{"formula": "LiCo6Si4P2", "sg": "P6/mmm, #191", "xc": "DFT-PBE", "cell volume per atom [Å³/atom]": 11.6}
{"formula": "sodium strontium silver carbide NaSrAgC4", "sg": "R3m, #160", "xc": "DFT-r2SCAN", "cell volume per atom [Å³/atom]": 21.1}
{"formula": "cesium bismuth fluoride CsBi2F7", "sg": "Fm-3m, #225", "xc": "DFT-r2SCAN", "cell volume per atom [Å³/atom]": 18.8}
{"formula": "silver tetrachloropalladate (Ag2PdCl4)", "sg": "C2/m, #12", "xc": "HSEsol", "cell volume per atom [Å³/atom]": 23.0, "expt.": "Ag2PdCl4 (Cmce): volume 23.43 Å³/atom (diffraction)"}
{"formula": "LuSCl", "sg": "P2_1/c, #14", "xc": "r²SCAN+rVV10", "cell volume per atom [Å³/atom]": 22.8}
{"formula": "barium gallium niobium oxide Ba2GaNbO6", "sg": "P6_3/mmc, #194", "xc": "r²SCANh", "cell volume per atom [Å³/atom]": 13.4}
{"formula": "SiI2ClF5", "sg": "P1, #1", "xc": "r²SCAN+D4", "cell volume per atom [Å³/atom]": 23.2}
{"formula": "MgInBr3", "sg": "C2/m", "case": "no spin", "xc": "r²SCAN+U+rVV10", "cell volume per atom [Å³/atom]": 29.4, "expt.": "MgInBr3 (Pnma): volume 28.69 Å³/atom (diffraction)"}